Computed values

Sb<sub>4</sub>Se<sub>3</sub>S<sub>3</sub> (space group Pmn2<sub>1</sub>) | PBE+D3(BJ) | directionally averaged hole effective mass (harmonic mean) 1.392 m0 | excess enthalpy over a mechanical mixture of Pnma Sb<sub>2</sub>Se<sub>3</sub> and Pnma Sb<sub>2</sub>S<sub>3</sub> 7.478 meV per atom
In5GaSe6, sheet | MS2 (remark: doubtful: it includes the strain energy of another functional's geometry) | formation energy from the elements -0.51 eV per atom
Ga<sub>5</sub>Al<sub>2</sub>PAs<sub>6</sub> (space group R3m) | DFT-LDA | computed largest energy gap near the Fermi level 0.846 eV | computed HOMO-LUMO energy gap ΔE<sub>HL</sub> 0.846 eV
Mg<sub>3</sub>Zn<sub>5</sub>O<sub>8</sub> (space group Pm) | HSE06@PBE | computed largest energy gap near the Fermi level 3.258 eV | computed HOMO-LUMO energy gap ΔE<sub>HL</sub> 3.258 eV
Cs<sub>2</sub>HgO<sub>2</sub> (space group I4/mmm), neutral Cs vacancy (VCs), 25-atom simulation cell, -2% equibiaxial strain parallel to (001) | PBEsol+D3 | net magnetic moment of the simulation cell (spin only) 1 μ_B | largest local spin magnetic moment μ<sub>spin</sub> 0.109 μ_B
Al<sub>2</sub>InN<sub>3</sub>(10-10) slab (space group P-3m1), 10.5 Å slab | GGA-PBE | surface energy 2.67 J/m²
MoSe<sub>2</sub> (molybdenum(IV) selenide), vanadium replacing Mo in a sheet, 8.33% V substitution | GGA-PBEsol | WF 5.39 eV
HfZr<sub>7</sub>N<sub>8</sub> (space group C2/m), C replacing N (CN) (site 3 of 3), 12.5% C substitution | GGA-PBE | a 11.28 Å | cell length b 6.513 Å | unit-cell parameter c 5.636 Å | average distance from the dopant site to its 6 nearest neighbors 2.285 Å | relative change in mean atomic volume 1.024 %
Cd<sub>3</sub>Hg<sub>2</sub>S<sub>5</sub> (space group R3m), neutral antisite S on the Hg sublattice (SHg) (site 2 of 2), 30-atom cell, μ<sub>i</sub> = μ<sub>i</sub>(pure element) | MACE-MPA-0 (machine-learned potential) | formation enthalpy 1.96 eV
YCu<sub>2</sub> (space group Imma) | DFT-LDA | N(E) within ~0.4 eV of E<sub>F</sub> 0.632 states/eV per atom
FeCu<sub>4</sub>Al<sub>5</sub> (space group C2/m) | PET-OMat-S (machine-learned potential) | incompressibility 113 GPa
alpha-MnTe (space group P63/mmc) | GGA-PBE (remark: not the ground state) | a 4.223 Å | unit-cell parameter c 5.912 Å | density 6.639 g/cm³ | average distance from each atom to its closest neighbor 2.851 Å | shortest nearest-neighbor distance 2.851 Å; vs measured: a = 4.116, c = 6.661 Å (polycrystal, 4 K, neutron powder diffraction), density 6.2 g/cm³ (hexagonal)
ScVC<sub>2</sub> (space group R-3m) | r²SCAN | N(E) within ~0.4 eV of E<sub>F</sub> 0.222 states/eV per atom
TaW(110) slab (space group Cmme), 5.2 Å slab | GGA-PBEsol | N(E) within ~0.2 eV of E<sub>F</sub> 1.220 states/eV per atom
Ga<sub>2</sub>AlP<sub>2</sub>As (space group P3m1) | HSE06@PBE | computed largest energy gap near the Fermi level 1.949 eV | computed HOMO-LUMO energy gap ΔE<sub>HL</sub> 1.949 eV
HfSbCl (space group P3m1), free-standing 2D crystal, 2-layer slab | DFT-LDA | N(E) within ~0.2 eV of E<sub>F</sub> 0.547 states/eV per atom
HfTi<sub>2</sub>Si<sub>3</sub>O<sub>12</sub> (space group P1) | GGA-PBE (remark: doubtful: it includes the strain energy of another functional's geometry) | excess enthalpy over a mechanical mixture of P2 TiSiO<sub>4</sub> and P2 HfSiO<sub>4</sub> -1.351 meV per atom
CdHgS2 (space group R3m), (11-20) surface, 4.2 Å film | HSE | computed band gap E<sub>g</sub> 2.52 eV
BaMgF<sub>2</sub>Cl<sub>2</sub> (space group Cm), O replacing Cl (OCl) (site 2 of 4), 1 out of 8 | GGA-PBE | a 19.17 Å | cell length b 4.078 Å | unit-cell parameter c 6.847 Å | d<sub>avg</sub> (doped site to nearest atom) 2.032 Å | relative change in mean atomic volume -0.188 %
NiSnBr6 (space group R3), sheet, 2 layers | HSEsol | computed band gap E<sub>g</sub> 2.71 eV
Ga5Sb4As (space group I-4) | PET-OMat-S+D3(BJ) (machine-learned potential) | formation energy from the elements -0.12 eV per atom
Mg<sub>3</sub>H<sub>4</sub>O<sub>5</sub> (space group P-3m1) | rev-vdW-DF2 | a 3.099 Å | unit-cell parameter c 12.03 Å
ZnSiN<sub>2</sub> (zinc silicon nitride) (space group R-3m), (11-20) face, 7.1 Å slab | GGA-PBEsol | average distance from each atom to its closest neighbor 1.904 Å | film thickness measured between the outermost atomic centers 5.779 Å | shortest nearest-neighbor distance 1.816 Å
PtNiSi<sub>2</sub>(110) slab (space group P4mm), 6.9 Å slab | PET-MAD-S 1.6 (machine-learned potential) | surface energy 0.82 J/m²